Experiment gives Dy4GaS9Sb (Aea2) a volume of 21.73 Å³/atom (293 K, diffraction). At the r2SCAN+D4 level, Dy<sub>4</sub>GaS<sub>9</sub>Sb (space group #41) shows a volume per atom of 21.6 Å^3/atom. In the lab, Na3MoO4Cl (P4/nmm) shows a volume of 16.66 Å³/atom (296 K, diffraction). According to PBE0, Na3MoO4Cl (space group P4/nmm) has a volume per atom of 16.7 Å^3/atom. Experiment gives Ba2NiO6W (Fm-3m) a volume of 13.11 Å³/atom (diffraction). According to revTPSS, double perovskite Ba<sub>2</sub>NiO<sub>6</sub>W has a volume per atom of 13.1 Å^3/atom. At the vdW-DF2 level, Au<sub>3</sub>Hf (space group #59) shows a volume per atom of 20.3 Å^3/atom. In the lab, YCl3 (C2/m) shows a volume of 31.05 Å³/atom (diffraction). According to DFT-PBE, YCl3 (space group C2/m) has a volume per atom of 36.1 Å^3/atom. According to HSE06+D3, CaB3O3(OH)5·4H2O (space group P21/c) has a volume per atom of 8.2 Å^3/atom. At the DFT-PBEsol level, BaO<sub>12</sub>Sm<sub>2</sub>Ti<sub>4</sub> (space group #6) shows a volume per atom of 12.0 Å^3/atom. In the lab, CdS (F-43m) shows a volume of 24.81 Å³/atom (diffraction). According to PBE0, zinc-blende CdS (space group #216) has a volume per atom of 25.4 Å^3/atom.